## ReLa2O5 in I4/m
r2SCAN+rVV10 results
calculated Eg (direct): 1.30 eV

## MgBe2As2 in P-3m1
r2SCAN results
κ_lat along the a axis at 300 K from the phonon Boltzmann equation in r2SCAN: 13.38 W/m-K
b-axis lattice thermal conductivity at 300 K from the Boltzmann transport equation with r2SCAN: 13.38 W/m-K
lattice contribution to the c-axis thermal conductivity at 300 K from Boltzmann transport theory at the r2SCAN level: 8.27 W/m-K
cutoff MFP giving half of the total lattice thermal conductivity at 300 K by the BTE with the r2SCAN meta-GGA: 23.4 nm
κL (avg., isotopically pure, 300 K, r2SCAN-BTE): 11.80 W/m-K
4-phonon to total scattering rate ratio for heat-carrying modes (phonon BTE, r2SCAN, 300 K): 13.9 %

## Ga2AgNaO4 in P-3m1, temperature: 900, bands: hse06, carriers: electrons, doping: 19
phonons at Γ and the response to a field (r2SCAN) results
static permittivity entered in the AMSET transport calculation: 10.4
effective PO phonon energy ħω_PO: 68 meV

## VTi3C4 in Cmmm
linear response in r2SCAN results
λe-ph: 0.50

## TbLa3O6 in R-3
r2SCAN results
rigidity modulus: 46 GPa
tensile modulus: 123 GPa

## Li2Mn3B3O9 in P1
r2SCAN+U with the gap of HSE06, with independent particles results
film extinction coefficient at 193 nm: 0.24
index of refraction of the film at 193 nm: 1.90

## Fe2ThSiC in Cmcm
r2SCAN results
mean atomic volume: 15 A^3/atom

## RbCu2TaSe4 in Ama2
r2SCAN+rVV10 results
mean atomic volume: 26 A^3/atom
measured: volume = 26.66 Å³/atom (diffraction)

## Cl (elemental chlorine) in Cmce
BSE on r2SCAN results
X-ray linear dichroism (XLD) at the chlorine K edge: 1.04 Mb
BSE core-exciton binding energy of the first Cl K-edge peak: 4.0 eV

## ZrFe4P2 in P42/mnm
r2SCAN results
maximum local magnetic moment: 2.47 μ_B
magnetization: 1.22 T
magnitude of the spin polarization at the Fermi level: 45 %
magnetic energy difference ΔE = E_other − EFM (lowest-energy other order): 37 meV per magnetic atom

## SnMnCaO4 in Pnma
r2SCAN+U results
maximum local magnetic moment: 4.18 μ_B
magnetization: 0.00 T
magnetic energy difference ΔE = E_other − EFM (lowest-energy other order): -25 meV per magnetic atom

## Ca2Sn3O8 in P63mc
HSE06 results
calculated Eg (direct): 3.95 eV